{"compound": "wurtzite zinc(II) selenide", "space_group": "P6₃mc, #186", "method": "r²SCAN", "cell volume per atom [Å³ per atom]": 23, "expt.": "volume = 22.39 Å³/atom (diffraction)"}
{"compound": "cubic Ta (tantalum metal)", "space_group": "Im-3m, #229", "system": "biaxial ε_∥ = +3%, (001) plane", "method": "GGA-PBEsol", "cell volume per atom [Å³ per atom]": 18, "expt.": "unstrained Ta (Im-3m): volume = 18.01 Å³/atom (diffraction)"}